Simulation summary

* C4H4Li2O6 (C2221): DFT-r2SCAN refractive indices for light polarised (along a) 1.595, refractive indices for light polarised (along b) 1.520, refractive indices for light polarised (along c) 1.499
* hexagonal TeZn (P6_3mc, #186): DFT-r2SCAN refractive indices for light polarised (across c) 2.754, refractive indices for light polarised (along c) 2.784; vs lab value: TeZn (F-43m): refractive index 2.76 (at 1240 nm, 298 K); TeZn (zincblende, F-43m): refractive index 2.8 (at 1030 nm)
* GaSe (P-6m2): r²SCAN and r²SCAN+rVV10 refractive indices for light polarised (across c) 2.724, refractive indices for light polarised (along c) 2.392; vs lab value: refractive index 2.993 (at 630 nm, in the basal plane, quoted from Abdullaev 1975), refractive index 2.506 (at 1000 nm, along c, Mueller-matrix imaging ellipsometry)
* MoSeS (P-6m2): r²SCAN and r²SCAN+rVV10 refractive indices for light polarised (across c) 3.940, refractive indices for light polarised (along c) 2.525
* Ba2Bi2Mg (Cmc2_1, #36): r²SCAN and r²SCAN+rVV10 refractive indices for light polarised (along a) 3.223, refractive indices for light polarised (along b) 3.126, refractive indices for light polarised (along c) 3.175
* BaSe3 (P-42_1m, #113): r²SCAN and r²SCAN+rVV10 refractive indices for light polarised (across c) 2.711, refractive indices for light polarised (along c) 2.654
* BCl4KO12S4 (Cc, #9): DFT-r2SCAN refractive indices for light polarised (at θ = 22° from z and φ = 180° from x) 1.463, refractive indices for light polarised (along b) 1.469, refractive indices for light polarised (at θ = 68° from z and φ = 0° from x) 1.511
* MgHgCd2Se4 (I-42m): r²SCAN and r²SCAN+rVV10 refractive indices for light polarised (across c) 2.545, refractive indices for light polarised (along c) 2.556
* Au2CaGeS4 (I222, #23): r²SCAN and r²SCAN+rVV10 refractive indices for light polarised (along a) 2.657, refractive indices for light polarised (along b) 2.413, refractive indices for light polarised (along c) 2.432
* Hf3TiO8 (I-42m): DFT-r2SCAN refractive indices for light polarised (across c) 2.278, refractive indices for light polarised (along c) 2.147
* Sr2Ag2SeSF2 (P4mm): DFT-r2SCAN refractive indices for light polarised (across c) 2.291, refractive indices for light polarised (along c) 2.043
* Mg2Mo3O8 (P63mc): DFT-r2SCAN refractive indices for light polarised (across c) 2.986, refractive indices for light polarised (along c) 1.885